Compound; Space group; Case; Theory; Remark; Result; experiment
MoNbN₂; R-3m; with the lattice vectors of ZrNbN₂; PW91; -; "electronic density of states near the Fermi level (within about 0.2 eV) 0.775 states/eV per atom; average v_F 4.788 10⁵ m/s"; -
beta-molybdenum disilicide; -; -; PBEsol; -; ΔE_f -0.6 eV atom⁻¹; MoSi2 (I4/mmm): formation enthalpy = -31.48 kcal/mol, or -0.455 eV/atom (298 K)
WMoTe₄; P2₁/m; ε_[010] = -1.2%, uniaxial; r2SCAN+D3(BJ); -; mean atomic volume 26 Å^3/atom; -
In₃SbS₂Se₄; Cm; ε_[100] = +0.5%, uniaxial; PBE+D3(BJ); doubtful; CBM effective mass 0.13 m_0; -
YPt₂InBi; P4/nmm; -; PET-MAD-S 1.6 (machine-learned potential); doubtful: it relaxed to a cell whose proportions differ from the given one's by over 8%; ΔE_f -0.6 eV atom⁻¹; -
CsTe₂O₆; R-3m; +2% biaxial strain parallel to (11-20); PET-MAD-S 1.6 (machine-learned potential); doubtful; mean atomic volume 16 Å^3/atom; unstrained CsTe2O6 (R-3m): volume = 15.55 Å³/atom (298 K, diffraction)
LiPdGa₂; Fm-3m; -; LDA; -; frequency of the lowest Γ-point optical mode (negative values denote imaginary frequencies) 151.1 cm^-1; -
DyPt₂Si₂; P4/nmm; -; r²SCAN; -; net magnetization 0.9 μB/atom; -